Crystal	Symmetry	System	Functional	Remark	Result	experiment
AgMgPdSn	F-43m	-	DFT (LDA)	without LO-TO splitting	ω$_{max}$(Γ) 227 1/cm	-
rocksalt CdTe	Fm$\bar{3}$m	-	revTPSS	-	density of states within about 0.2 eV of the Fermi energy 0.387 states/eV per atom; mean Fermi velocity ⟨v$_{F}$⟩ 5.446 10⁵ m/s	-
nickel selenide NiSe	P6$_{3}$/mmc	fixed NiS cell	TPSS	-	net magnetization 0.00 Bohr magnetons per atom	-
fluorite CdF$_{2}$	Fm$\bar{3}$m	-	DFT (PBEsol)	doubtful	lattice thermal conductivity (κ$_{xx}$ + κ$_{yy}$ + κ$_{zz}$)/3 at 300 K 3.728 W/(m K); mean phonon thermal conductivity κ$_{ph}$ at 300 K, excluding phonon-isotope scattering 3.736 W/(m K)	thermal conductivity = 4.4 W/(m K) (300 K, steady-state longitudinal heat flow)
AuIn2	Fm-3m	-	DFT (PBEsol)	-	average volume per atom 23.1 Å3/atom	volume = 22.91 Å³/atom (diffraction)
sodium strontium arsenide NaSrAs	P$\bar{6}$2m	-	DFT (LDA)	doubtful: it includes the strain energy of another functional's geometry	E$_{form}$ -0.92 eV per atom	-
B1 SrSe	-	-	PBE0@PBE	-	calculated energy gap 3.77 eV	band gap = 3.81 eV (NaCl type, single crystal, 2 K, indirect, X conduction band to Γ valence band)
YScAlN3	P3m1	-	DFT (LDA)	doubtful: the gap is so narrow that the bands may be inverted	hole eff. mass (directional harmonic avg.) 0.426 m₀	-